First-principles data

Crystal  Symmetry  Case  lab value  Functional  Remark  Theoretical electronic band gap [eV]
rhombohedral scandium zinc aluminum oxide ScZnAlO₄  R3m  under biaxial strain of +1% in the (0001) plane  -  HSE06  -  5.09
Sn4S7Se  R3m  -2.4% biaxial strain in the (10-10) plane  -  HSE06@PBE  -  1.41
tetragonal barium lead zirconium oxide BaPbZr₂O₆  P4/mmm  -  -  SCAN  -  3.71
tetragonal In₅Bi₃ intermetallic  I4/mcm  -  band gap 0 eV (a metal, no gap)  LDA  -  0.00
rhombohedral ordered K₀.₅Na₀.₅I  R3̄m  -  -  GW (G0W0@PBE)  -  5.95
tetragonal BaO2  I4/mmm  -  -  GW (G0W0@PBEsol)  -  3.99
AuI2Cl  Cmcm  at 1.5 GPa  -  GGA-PBE  doubtful: the gap is so narrow that the bands may be crossed or inverted  0.10
Y3Ru  Pnma  -3% biaxial strain in the (001) plane, other dimensions held  -  GGA-PBEsol  -  0.00
Pt2Mo-type VNi2  Immm  at 4.5 GPa  -  GGA-PBEsol  -  0.00
orthorhombic lanthanum aluminum oxide LaAlO₃  Imma  -  LaAlO3 (perovskite, R-3c): band gap 5.6 eV  GGA-PBE  -  3.81
chalcopyrite MgP₂Si  -  (001) plane strained biaxially by +3%, remaining dimensions unchanged  unstrained MgP2Si (chalcopyrite, I-42d): band gap 2.34 eV (UV-vis-NIR transmittance)  HSE06@PBE  -  2.03
orthorhombic AlB₃N₄  Imm2  at 2 gigapascals  -  r²SCAN+rVV10  -  2.55
tetragonal barium lead titanium oxide BaPbTi₂O₆  P4/mmm  under biaxial strain of -2.25% in the (001) plane  -  GGA-PBEsol  -  1.74
monoclinic ruthenium iridium oxide RuIrO₄  P2₁/c  -  -  vdW-DF  -  0.00
Al3PAs2  P3m1  -  -  PBE+D3(BJ)  -  1.36
trigonal ordered HgS₀.₇₅Se₀.₂₅  P3m1  with the lattice vectors of Cd₄S₃Se  -  SCAN  -  0.00